First-principles data

K₃RbAg₂Bi₂ (#6) by r2SCAN+D3(BJ)-ATM => static dielectric constant ε_0 11
GaB₂P₃ (#44) by GGA-PBEsol (remark: doubtful) => static dielectric constant ε_0 11
ScAlF6 (Fm-3m), on the lattice of YAlF6 by r2SCAN meta-GGA => static dielectric constant ε_0 8
Cd₂Sn₃O₈ (#12) by r2SCAN+D3(BJ) => static dielectric constant ε_0 10
InGa5P5As (P3m1) by GGA-PBEsol (remark: doubtful) => static dielectric constant ε_0 14
Ga₂SeTe₂ (#44), +1% biaxial strain in the (001) plane by GGA-PBEsol (remark: doubtful) => static dielectric constant ε_0 14
GaHBr (#12) by GGA-PBEsol => static dielectric constant ε_0 21
YAgTeSe (#35) by GGA-PBEsol (remark: doubtful) => static dielectric constant ε_0 20
LuTaO₄ (#88) by r2SCAN meta-GGA => static dielectric constant ε_0 22; vs observed: LuTaO4 (M'-type fergusonite, P2/a, P2/c): static permittivity 16.2 (ceramic, 300 K, infrared reflectivity fit)
Cu₂SiO₃ (#36) by GGA-PBEsol => static dielectric constant ε_0 6
ordered MgS₀.₂Se₀.₈ (#71) by GGA-PBEsol => static dielectric constant ε_0 17
hexagonal GaP, -1.5% biaxial strain in the (10-10) plane by GGA-PBEsol (remark: doubtful) => static dielectric constant ε_0 12; vs observed: unstrained GaP (zincblende, F-43m): static permittivity 11.1 (300 K)
Ba₂HFCl₂ (#115) by r2SCAN meta-GGA => static dielectric constant ε_0 8
RbKSe (#131) by GGA-PBEsol => static dielectric constant ε_0 6
K₃RbCl₄F₄ (#38) by r2SCAN meta-GGA => static dielectric constant ε_0 7
foordite SnNb₂O₆, -3.6% uniaxial strain along [100], other dimensions held by r2SCAN meta-GGA => static dielectric constant ε_0 55